When NiAl (Pm-3m) is measured, the bulk modulus is 166 GPa. According to PBEsol, B2 NiAl (space group Pm-3m) has a bulk elastic modulus of 174 GPa.
At the r2SCAN level, ZrSiC2 (space group P3m1) (+2.4% uniaxial strain along [11-20], other dimensions held) shows an avg. NN distance r_NN of 1.959 Å, a shortest Si nearest-neighbour distance of 1.858 Å and a maximum distance from Si to its first-shell neighbors of 2.054 Å.
At the PBEsol level, YP6 (space group Pm-3m) shows a wavenumber of the lowest-lying optical phonon at the Brillouin zone centre (negative if imaginary) of -171.6 1/cm.
According to PBEsol, TiIrAl (space group I4mm) has a wavenumber of the lowest-lying optical phonon at the Brillouin zone centre (negative if imaginary) of 185.7 1/cm, a phonon resistivity ρ_ph perpendicular to c at T = 300 K of 55.19 μΩ·cm, a phonon-limited resistivity along the c axis at 300 K of 35.28 μΩ·cm, a total EPC strength λ of 0.467 and an electron MFP at 300 K of 3.902 nm.
As measured, unstrained TiC (Fm-3m) has a volume of 10.13 Å³/atom (diffraction). At the PET-OMAD-S (machine-learned potential) level, rock-salt titanium carbide (-0.8% biaxial strain in the (110) plane) shows a volume of 9.8 A^3/atom.
Experiment gives unstrained NaCl (rock-salt, Fm-3m) a band gap of 8.5 eV (approximate). According to GW (G₀W₀@PBE), rock-salt sodium chloride (space group Fm-3m) (+1.5% biaxial strain in the (001) plane, other dimensions held) has a computed lowest direct band-gap energy E_dir of 7.965 eV.
At the LDA level, LiAgIn2Te4 (space group I-4) shows a volume of 31.3 A^3/atom.
In the lab, Na (Im-3m) shows a bulk modulus of 6.8 GPa (isothermal). According to LDA, bcc sodium has a bulk elastic modulus of 9 GPa.